First-principles data

GFN1-xTB (tight binding) run on hexagonal ordered W₀.₅Mo₀.₅S₂ [P6̄m2], under uniaxial strain of +1% in the [112̄0] direction (remark: doubtful: it relaxed to a cell whose proportions differ from the given one's by over 8%) finished: lowest optical phonon frequency at Γ (imaginary shown as negative) = 22.40 1/cm
DFT (LDA) run on trigonal MoTiS₃Te [P3m1] finished: magnetic moment = 0.0 μ_B/atom
DFT-PBE run on cubic CsO4Cl [F-43m] finished: volume per atom = 22 Å^3/atom [experiment: volume 21.01 Å³/atom (diffraction)]
DFT-PBE run on BaSrZrHfO6 [Pmmm] (remark: doubtful) finished: direction-averaged hole mass m_h (harmonic mean) = 1.184 m0
DFT (LDA) run on tetragonal MnCo₄Ni₃ [P4̄m2] finished: magnetic moment = 1.3 μ_B/atom
r2SCAN+rVV10 run on tetragonal MoOS [P4/nmm] finished: volume per atom = 14 Å^3/atom
DFT-r2SCAN run on trigonal NbMo₂ [P3̄m1], biaxial ε_∥ = +3.6%, (0001) plane finished: volume per atom = 17 Å^3/atom
DFT-PBEsol run on hexagonal BaAlBO₃F₂ [P6̄2c] finished: E_form = -3.2 eV atom⁻¹